DFT results

| Formula | Symmetry | System | Theory | Volume [Å³ per atom] | experiment |
|---|---|---|---|---|---|
| BaHf$_2$O$_6$Sr | #25 | - | DFT-PBE | 15 | - |
| stishovite (SiO2) | P42/mnm | - | DFT (LDA) | 8 | volume = 7.79 Å³/atom (diffraction) |
| HfNb2N3 | I4/mmm | +2% uniaxial strain along [001] | DFT-PBEsol | 11 | - |
| Hf$_2$N$_2$Zr | #166 | biaxial ε$_∥$ = -1.2%, (10$\bar{1}$0) plane | DFT-PBE | 14 | - |
| KNa$_2$PS$_4$ | #121 | - | DFT (r2SCAN) | 25 | - |
| BGaS$_2$ | #187 | biaxial ε$_∥$ = +2.4%, (0001) plane | rev-vdW-DF2 | 18 | - |
| TaCsTe3 | P63/mmc, no. 194 | - | DFT (r2SCAN) | 37 | - |
| Co$_6$CuRhTa$_4$ | #8 | biaxial ε$_∥$ = -2.4%, (100) plane | DFT-PBEsol | 12 | - |
| MoSiC2 | Amm2 | Pm order with 67% unlike pairs | DFT (r2SCAN) | 12 | - |
| Ba$_2$O$_6$TiZr | #99 | biaxial ε$_∥$ = -1%, (110) plane | DFT-PBEsol | 14 | - |
| NiCu5Al2 | R-3m | - | EAM (force field) | 13 | - |
| Ge$_3$S$_4$Sn | #6 | +0.5% [100] uniaxial strain | DFT-PBEsol | 21 | - |
| Ru5Pt3Ag2 | Cmmm | -1.5% uniaxial strain along [100] | DFT-PBE | 15 | - |
| Cl$_2$NbS$_2$ | #12 | -1.2% [001] uniaxial strain | PBE+D3(BJ) | 21 | unstrained Cl2NbS2 (C2/m): volume = 21.75 Å³/atom (diffraction) |
| Cr$_2$O$_3$S$_3$Y$_2$ | #115 | - | CHGNet 0.3.0 (machine-learned potential) | 17 | - |
| BN | P63/mmc | -1% biaxial strain in the (0001) plane | DFT (LDA) | 8 | unstrained BN (P63/mmc): volume = 9.04 Å³/atom (diffraction) |